DFT results

Formula, Space group, Case, Functional, Result, expt.
orthorhombic zirconium titanium silicide ZrTiSi₂, "Pmc2₁, orthorhombic", "Hf incorporated on the Zr sublattice, 25% Hf", r²SCAN, unit-cell parameter a 3.711 angstrom; length of lattice vector b 5.159 angstrom; c-axis length 6.778 angstrom; mean dopant-site bond length (CN = 7) 2.707 angstrom; relative variation of the volume per atom -0.618 %, -
tetragonal Y-Pd-Pb compound Y₂Pd₂Pb, "P4/mbm, tetragonal", -, r²SCAN, unit-cell parameter a 7.786 angstrom; c-axis length 3.713 angstrom; calculated density 8.821 g cm⁻³; mean nearest-neighbor separation 2.874 angstrom; closest atom–atom distance 2.751 angstrom, "a = 7.726, c = 3.678 Å (diffraction)"
rhombohedral CsKPtCl₃Br₃, "R3m, rhombohedral", "Na incorporated on the K sublattice, 1 in 4", GGA-PBE, unit-cell parameter a 7.491 angstrom; c-axis length 18.52 angstrom; mean dopant-site bond length (CN = 13) 3.820 angstrom; relative variation of the volume per atom 0.163 %, -
orthorhombic hafnium zirconium nitride Hf₃ZrN₄, "Imm2, orthorhombic", -, GGA-PBE, unit-cell parameter a 3.164 angstrom; length of lattice vector b 10.92 angstrom; c-axis length 5.482 angstrom; calculated density 11.97 g cm⁻³; mean nearest-neighbor separation 2.271 angstrom; closest atom–atom distance 2.267 angstrom, -
Ta2Si, I4/mcm, "As substituting for Si, 12.5% As", r²SCAN, unit-cell parameter a 6.163 angstrom; c-axis length 5.082 angstrom; mean dopant-site bond length (CN = 10) 2.644 angstrom; relative variation of the volume per atom 0.487 %, -
tetragonal titanium niobium carbide TiNbC₂, "P4/mmm, tetragonal", -, LDA, unit-cell parameter a 3.084 angstrom; c-axis length 4.344 angstrom; calculated density 6.621 g cm⁻³; mean nearest-neighbor separation 2.172 angstrom; average distance between C and its 6 nearest neighbours 2.178 angstrom, -
CrO₂ (chromium(IV) oxide), -, "(001)-oriented film, about 7 Å thick", GGA-PBEsol, unit-cell parameter a 6.214 angstrom; length of lattice vector b 6.214 angstrom; mean nearest-neighbor separation 1.776 angstrom; geometric thickness (center to center of the outermost atoms) 6.234 angstrom, -
monoclinic rubidium lithium fluoride RbLiF₂, "C2/c, monoclinic", -, GGA-PBEsol, unit-cell parameter a 5.788 angstrom; length of lattice vector b 11.10 angstrom; c-axis length 7.783 angstrom; calculated density 3.487 g cm⁻³; mean nearest-neighbor separation 2.075 angstrom; angle β between the conventional lattice vectors a and c 96.44 degrees, "a = 5.83, b = 11.16, c = 7.86 Å (diffraction, on the paper's own axes)"
trigonal SnSi₄C, "P3m1, trigonal", under -1.6% of biaxial strain in the (0001) plane (on the ordered crystal's own axes), GGA-PBEsol, unit-cell parameter a 3.613 angstrom; c-axis length 9.577 angstrom, -
orthorhombic scandium titanium nitride ScTiN₂, "Pmmn, orthorhombic", "Mg incorporated on the Ti sublattice, 1 in 8", GGA-PBE, unit-cell parameter a 3.086 angstrom; length of lattice vector b 4.389 angstrom; c-axis length 6.203 angstrom; mean dopant-site bond length (CN = 6) 2.206 angstrom; relative variation of the volume per atom 0.427 %, -
Ga2Al2N3P, P3m1, -, GGA-PBE, unit-cell parameter a 3.319 angstrom; c-axis length 11.04 angstrom; calculated density 4.198 g cm⁻³; mean nearest-neighbor separation 1.999 angstrom; closest atom–atom distance 1.915 angstrom, -
trigonal PtSeTe, "P3m1, trigonal", "Br incorporated on the Se sublattice, 1 in 9", PBE+D3(BJ), unit-cell parameter a 3.926 angstrom; c-axis length 4.971 angstrom; mean dopant-site bond length (CN = 3) 2.725 angstrom; relative variation of the volume per atom 1.401 %, -